First-principles data

Sb2Te3 (space group Pnma); MACE-MPA-0+D3(BJ) (machine-learned potential); shear modulus (Hill average): 9.33 GPa; Young's modulus (Hill average): 24.80 GPa; Poisson's ratio (Hill average): 0.329; vs experimental value: Sb2Te3 (R-3m): shear modulus = 18 GPa (polycrystal, 300 K, resonant ultrasound), Young's modulus = 45 GPa (polycrystal, 300 K, resonant ultrasound)
Ag2ReTcO8 (silver rhenium technetium oxide) (space group I-4); r2SCAN meta-GGA; shear modulus (Hill average): 13.02 GPa; Young's modulus (Hill average): 35.87 GPa; highest zone-centre vibration of the computed cell: 957.0 cm⁻¹; energy of mixing from AgTcO4 and AgReO4 in the I41/a structure: 0.082 meV/atom; Poisson's ratio (Hill average): 0.378; longitudinal speed of sound in a polycrystal: 3.236 km/s
In6P3SbAs2 (space group P31m); DFT (PBEsol) (remark: doubtful: the k-mesh, or the interpolation on it, may be too coarse); shear modulus (Hill average): 23.86 GPa; Young's modulus (Hill average): 62.89 GPa; Poisson's ratio (Hill average): 0.318; Vickers hardness (empirical estimate): 3.603 GPa; longitudinal speed of sound in a polycrystal: 4.120 km/s; transverse speed of sound in a polycrystal: 2.130 km/s
GaAlPSb (space group P3m1); PET-OMat-S (machine-learned potential); shear modulus (Hill average): 28.65 GPa; Young's modulus (Hill average): 73.76 GPa; elastic constant C11: 96.04 GPa; elastic constant C12: 40.65 GPa; elastic constant C13: 30.38 GPa; elastic constant C33: 126.4 GPa
Ga4AlSb5 (space group R3m); PET-MAD-S 1.6 (machine-learned potential); shear modulus (Hill average): 27.83 GPa; Young's modulus (Hill average): 70.27 GPa; elastic constant C11: 91.96 GPa; elastic constant C12: 30.59 GPa; elastic constant C13: 24.92 GPa; elastic constant C33: 98.43 GPa
CrTiZrN3 (chromium titanium zirconium nitride) (space group Imm2); MACE-MPA-0 (machine-learned potential); shear modulus (Hill average): 93.06 GPa; Young's modulus (Hill average): 245.1 GPa; Poisson's ratio (Hill average): 0.317; longitudinal speed of sound in a polycrystal: 7.402 km/s; transverse speed of sound in a polycrystal: 3.834 km/s; elastic Debye temperature: 589.4 K
SnPbSi4Ge6 (space group C2); PET-OMat-S (machine-learned potential); shear modulus (Hill average): 35.58 GPa; Young's modulus (Hill average): 88.36 GPa; highest zone-centre vibration of the computed cell: 427.3 cm⁻¹; energy of mixing from SnSi2Ge3 and PbSi2Ge3 in the Imm2 structure: 1.583 meV/atom
ordered CuSe0.5S1.5 (space group Pm); PET-OMAD-S (machine-learned potential); shear modulus (Hill average): 28.00 GPa; Young's modulus (Hill average): 75.88 GPa; highest zone-centre vibration of the computed cell: 487.9 cm⁻¹; energy of mixing from CuS2 and CuSe2 in the Pnnm structure: 14.38 meV/atom
InB5N6 (space group Cm); MACE-MPA-0 (machine-learned potential); shear modulus (Hill average): 110.9 GPa; Young's modulus (Hill average): 276.1 GPa; highest zone-centre vibration of the computed cell: 1107 cm⁻¹
SrEuSiGe3 (space group Imm2); PET-OMat-S (machine-learned potential); shear modulus (Hill average): 22.28 GPa; Young's modulus (Hill average): 57.83 GPa; highest zone-centre vibration of the computed cell: 355.7 cm⁻¹; energy of mixing from SrEuGe4 and SrEuSi4 in the I-4m2 structure: 9.286 meV/atom; Poisson's ratio (Hill average): 0.298; longitudinal speed of sound in a polycrystal: 3.738 km/s
InGaSc2Al2N6 (space group Cm); PET-OMat-S (machine-learned potential); shear modulus (Hill average): 67.95 GPa; Young's modulus (Hill average): 177.3 GPa; highest zone-centre vibration of the computed cell: 700.9 cm⁻¹; Poisson's ratio (Hill average): 0.304; longitudinal speed of sound in a polycrystal: 7.406 km/s; transverse speed of sound in a polycrystal: 3.926 km/s
ordered RuGe0.5Si0.5 (space group P21); PET-OMAD-S (machine-learned potential); shear modulus (Hill average): 84.30 GPa; Young's modulus (Hill average): 219.4 GPa; Poisson's ratio (Hill average): 0.302; longitudinal speed of sound in a polycrystal: 5.637 km/s; transverse speed of sound in a polycrystal: 3.004 km/s; elastic Debye temperature: 420.1 K